Cu2ZnCdV2O8 [C2/m], +1.5% biaxial strain in the (001) plane by PBEsol → volume 11.7 Å³/atom
Cd4SSe2Te [I-42m] by HISS+SOC → volume 29.0 Å³/atom
δ-NiIn [Pm-3m] by LDA → volume 14.3 Å³/atom
PbS$_{2}$ [I4/mcm] by LDA → volume 22.6 Å³/atom
AlScN$_{2}$ [P4/nmm], at 1.5 GPa by PET-OMAD-S (machine-learned potential) → volume 9.8 Å³/atom
TeSe$_{2}$ [R-3m], +2% biaxial strain in the (0001) plane by vdW-DF-C09 → volume 28.2 Å³/atom
ZnO [F-43m], +4.5% uniaxial strain along [001] by TM → volume 12.0 Å³/atom [measured: unstrained ZnO (P63mc): volume 11.90 Å³/atom (298 K, diffraction)]
YN [P6$_{3}$/mmc] by PET-MAD-S 1.6 (machine-learned potential) → volume 17.2 Å³/atom [measured: YN (Fm-3m): volume 14.65 Å³/atom (diffraction)]
Mo$_{2}$Ta$_{5}$ [R-3m] by vdW-DF2 → volume 18.5 Å³/atom
AlNi$_{2}$AgO$_{4}$ [I-42m], +2.4% biaxial strain in the (110) plane by HSE06 → volume 12.0 Å³/atom
NbZrHfTe$_{6}$ [P3m1] by r²SCAN+rVV10 → volume 29.5 Å³/atom
Al$_{3}$InN$_{2}$As$_{2}$ [P3m1] by rev-vdW-DF2 → volume 17.8 Å³/atom
AlYSi [P-6m2] by PET-OMat-S (machine-learned potential) → volume 20.1 Å³/atom [measured: AlYSi (Cmcm): volume 19.57 Å³/atom (diffraction)]
AuAgY$_{2}$Sr$_{2}$Se$_{6}$ [Amm2] by PBEsol → volume 24.5 Å³/atom
MoS$_{3}$ [Imma], -1% biaxial strain in the (001) plane by CHGNet 0.3.0 (machine-learned potential) → volume 19.2 Å³/atom
GaAl3N3P [Amm2], at 5 GPa by HSE06 → volume 12.3 Å³/atom
Mg3HgS2Te2 [P3m1] by r2SCAN → volume 28.4 Å³/atom
Al$_{3}$InN$_{2}$P$_{2}$ [P3m1] by r2SCAN → volume 16.1 Å³/atom
Al$_{3}$Nb [Pm-3m] by r²SCAN+rVV10 → volume 15.6 Å³/atom
Cu$_{2}$PtSc [P4/mmm], at 10 GPa by r2SCAN → volume 13.8 Å³/atom
Mo$_{2}$SrSi$_{2}$C [P4/mmm] by PBEsol → volume 16.2 Å³/atom
Zn$_{3}$CdS$_{3}$Te [P3m1], at 1 GPa by MACE-MPA-0 (machine-learned potential) → volume 23.6 Å³/atom
ZnCdTl$_{2}$F$_{6}$ [P4/mmm], +2.4% biaxial strain in the (001) plane by HSE06 → volume 16.7 Å³/atom
Zn$_{3}$Pt$_{2}$Mg [P6/mmm] by r2SCAN → volume 16.1 Å³/atom